{"compound": "ZnGaPS", "space_group": "Pmm2, orthorhombic", "method": "r2SCAN", "density [g/cm³]": 4.12, "energy above competing phases [meV/atom]": 21, "cohesive energy [eV/atom]": 3.40}
{"compound": "Ba3Si6O12N2", "space_group": "P-3, trigonal", "system": "(0001)-oriented surface", "method": "r2SCAN", "ionization energy [eV]": 4.4}
{"compound": "titanium nitride fluoride", "space_group": "P4/mmm, tetragonal", "method": "r²SCAN+rVV10", "formation energy [eV/atom]": -2.5}
{"compound": "orthorhombic GeS", "space_group": "Pnma", "method": "the study of doping limits (r²SCAN+rVV10, against HSE06's band edges)", "n-type doping limit below the conduction-band bottom [eV]": 0.38}
{"compound": "Y2O3", "space_group": "P42/nmc", "method": "r2SCAN", "density [g/cm³]": 4.88, "energy above competing phases [meV/atom]": 162, "cohesive energy [eV/atom]": 7.06, "measured": "Y2O3 (Ia-3): cohesive energy 7.21 eV per atom (with the zero-point motion left in, extrapolated to 0 K, from enthalpies of formation and atomisation); Y2O3 (cubic, Mn2O3 type, Ia-3): density 5.01 g/cm³ (X-ray cell dimensions)"}
{"compound": "ThAl3", "space_group": "P6_3/mmc, hexagonal", "system": "(30-31)-oriented surface", "method": "r2SCAN", "work function [eV]": 3.7}
{"compound": "HfTi7N8", "space_group": "Fm-3m, cubic", "method": "r2SCAN", "bulk modulus [GPa]": 291}
{"compound": "K2S2", "space_group": "Cmce", "method": "r²SCAN+rVV10", "formation energy [eV/atom]": -1.1, "measured": "K2S2 (P-62m): formation enthalpy -432.2 kJ/mol (298 K)"}
{"compound": "PtRuTe4", "space_group": "P2_1/c, monoclinic", "method": "r²SCAN+rVV10", "shear modulus [GPa]": 53, "Young's modulus [GPa]": 137}
{"compound": "Si2AsH4", "space_group": "R-3", "method": "r2SCAN", "formation energy [eV/atom]": 0.0}
{"compound": "zirconium tetrachloride", "space_group": "P2_12_12, orthorhombic", "method": "HSE06", "computed band gap [eV]": 4.5}
{"compound": "Hf6Ge11", "space_group": "Amm2", "method": "a learned potential, on a structure that the potential relaxed and DFT didn't", "volume by a learned potential, on a structure that it relaxed and DFT didn't [Å³ per atom]": 18.27, "formation energy by a learned potential, on a structure that it relaxed and DFT didn't [eV per atom]": -0.493, "energy above rivals by a learned potential, on a structure that it relaxed and DFT didn't [meV per atom]": 68}
{"compound": "BaLaPtSi3", "space_group": "Cmme", "method": "r2SCAN", "density [g/cm³]": 6.48, "energy above competing phases [meV/atom]": -5, "cohesive energy [eV/atom]": 5.21, "states at Fermi level [per eV per atom]": 0.24}
{"compound": "NiSi5P4", "space_group": "I-4", "method": "r²SCAN+rVV10", "formation energy [eV/atom]": -0.2}
{"compound": "Ba2HfO4", "space_group": "I4/mmm", "method": "r²SCAN+rVV10", "density [g/cm³]": 7.42, "energy above competing phases [meV/atom]": -9, "cohesive energy [eV/atom]": 6.71}
{"compound": "Bi2GeTeO8", "space_group": "P-1, triclinic", "system": "Cl_{i}", "method": "the study of a defect (r²SCAN, against HSE06's band edges)", "defect's formation energy in mid-gap, under the growth that favours it [eV]": 5.53, "mid-gap cost of interstitial Cl from its element [eV]": 4.33}
{"compound": "Cs10Ge4Te3", "space_group": "R3m", "method": "r²SCAN+rVV10", "volume [Å³/atom]": 47}
{"compound": "Ni5CuZn2N", "space_group": "P4/mmm, tetragonal", "method": "r2SCAN", "volume [Å³/atom]": 11}
{"compound": "Ti2O3", "space_group": "Immm", "system": "(130) surface, on: cation", "method": "r²SCAN+U", "remark": "with the H2O split", "adsorption energy of H2O on a metal or metalloid ion [eV]": -0.95, "adsorption energy of H2O on a metal or metalloid ion less that of NH3 [eV]": 0.10}
{"compound": "GeSiO4", "space_group": "P3_121, trigonal", "method": "r2SCAN", "electronic permittivity by r2SCAN": 2.63}
{"compound": "Li4CdIn2GeTe2S6", "space_group": "P2, monoclinic", "method": "r2SCAN", "formation energy [eV/atom]": -0.9}
{"compound": "Sr2CaNi4", "space_group": "R-3m", "method": "r²SCAN+rVV10", "formation energy [eV/atom]": 0.0}
{"compound": "Ti5Si", "space_group": "R32, rhombohedral", "method": "r2SCAN", "shear modulus [GPa]": 53, "Young's modulus [GPa]": 140}
{"compound": "Re3TcGa2Al2Si4", "space_group": "P4mm, tetragonal", "method": "r2SCAN", "net magnetic moment [μB/atom]": 0.0}